Calculated properties

* ZnMgO₂ (P-3m1, #164), +1% uniaxial strain along [0001]: PET-OMat-S (machine-learned potential) orientation-averaged phonon thermal conductivity at 300 K 4.997 W m⁻¹ K⁻¹, lattice contribution to the thermal conductivity normal to the c axis at 300 K 5.465 W m⁻¹ K⁻¹, c-axis lattice thermal conductivity at 300 K 4.059 W m⁻¹ K⁻¹, isotropic average of the lattice thermal conductivity tensor at 300 K in the absence of isotopic disorder 5.071 W m⁻¹ K⁻¹
* Al₄GaN₅ (I4/m, #87), at 16 GPa: r²SCAN (remark: doubtful: two programs disagree under PBEsol) orientation-averaged phonon thermal conductivity at 300 K 50.07 W m⁻¹ K⁻¹, c-axis lattice thermal conductivity at 300 K 50.25 W m⁻¹ K⁻¹, isotropic average of the lattice thermal conductivity tensor at 300 K in the absence of isotopic disorder 50.63 W m⁻¹ K⁻¹
* TiGeO₄ (I-4m2, #119), +2.4% biaxial strain in the (001) plane: PET-OMAD-S+D3(BJ) (machine-learned potential) orientation-averaged phonon thermal conductivity at 300 K 15.79 W m⁻¹ K⁻¹, lattice contribution to the thermal conductivity normal to the c axis at 300 K 17.00 W m⁻¹ K⁻¹, c-axis lattice thermal conductivity at 300 K 13.35 W m⁻¹ K⁻¹, isotropic average of the lattice thermal conductivity tensor at 300 K in the absence of isotopic disorder 15.99 W m⁻¹ K⁻¹
* wurtzite ZnSe (P63mc), +1% biaxial strain in the (11-20) plane: PET-OMat-S (machine-learned potential) orientation-averaged phonon thermal conductivity at 300 K 12.64 W m⁻¹ K⁻¹, lattice contribution to the thermal conductivity normal to the c axis at 300 K 12.66 W m⁻¹ K⁻¹, c-axis lattice thermal conductivity at 300 K 12.58 W m⁻¹ K⁻¹, isotropic average of the lattice thermal conductivity tensor at 300 K in the absence of isotopic disorder 13.30 W m⁻¹ K⁻¹; vs experiment: unstrained ZnSe (F-43m): thermal conductivity = 18 W/(m K) (polycrystal, CVD); unstrained ZnSe (cubic, F-43m): thermal conductivity = 18 W/(m K) (single crystal)
* ZnCd₃S₄ (P-43m, #215), at 6 GPa: PET-OMat-S (machine-learned potential) orientation-averaged phonon thermal conductivity at 300 K 6.163 W m⁻¹ K⁻¹, isotropic average of the lattice thermal conductivity tensor at 300 K in the absence of isotopic disorder 6.357 W m⁻¹ K⁻¹
* indium vanadate (Cmcm, #63): PET-OMat-S (machine-learned potential) orientation-averaged phonon thermal conductivity at 300 K 9.046 W m⁻¹ K⁻¹, isotropic average of the lattice thermal conductivity tensor at 300 K in the absence of isotopic disorder 9.058 W m⁻¹ K⁻¹
* zinc-blende magnesium telluride: r²SCAN orientation-averaged phonon thermal conductivity at 300 K 18.75 W m⁻¹ K⁻¹, isotropic average of the lattice thermal conductivity tensor at 300 K in the absence of isotopic disorder 19.89 W m⁻¹ K⁻¹
* ZnTe (F-43m): PET-OMat-S (machine-learned potential) orientation-averaged phonon thermal conductivity at 300 K 13.63 W m⁻¹ K⁻¹, isotropic average of the lattice thermal conductivity tensor at 300 K in the absence of isotopic disorder 14.04 W m⁻¹ K⁻¹; vs experiment: thermal conductivity = 0.18 W/(cm K) (300 K, lattice part)
* barium titanium oxide (P2₁/m, #11): r²SCAN (remark: doubtful) orientation-averaged phonon thermal conductivity at 300 K 1.988 W m⁻¹ K⁻¹, isotropic average of the lattice thermal conductivity tensor at 300 K in the absence of isotopic disorder 1.992 W m⁻¹ K⁻¹; vs experiment: BaTiO3 (P4mm): thermal conductivity = 6 W/(m K) (300 K)
* SnTiBa₂O₆ (Fm-3m, #225), at 1.5 GPa: PET-OMat-S (machine-learned potential) orientation-averaged phonon thermal conductivity at 300 K 5.961 W m⁻¹ K⁻¹, isotropic average of the lattice thermal conductivity tensor at 300 K in the absence of isotopic disorder 6.005 W m⁻¹ K⁻¹
* Ga₄AsP₃ (P-43m, #215): GGA-PBEsol orientation-averaged phonon thermal conductivity at 300 K 42.90 W m⁻¹ K⁻¹, isotropic average of the lattice thermal conductivity tensor at 300 K in the absence of isotopic disorder 44.42 W m⁻¹ K⁻¹
* chalcostibite copper antimony disulfide: PET-MAD-S 1.6 (machine-learned potential) orientation-averaged phonon thermal conductivity at 300 K 2.714 W m⁻¹ K⁻¹, isotropic average of the lattice thermal conductivity tensor at 300 K in the absence of isotopic disorder 2.721 W m⁻¹ K⁻¹; vs experiment: thermal conductivity = 1.5 W/(m K) (300 K)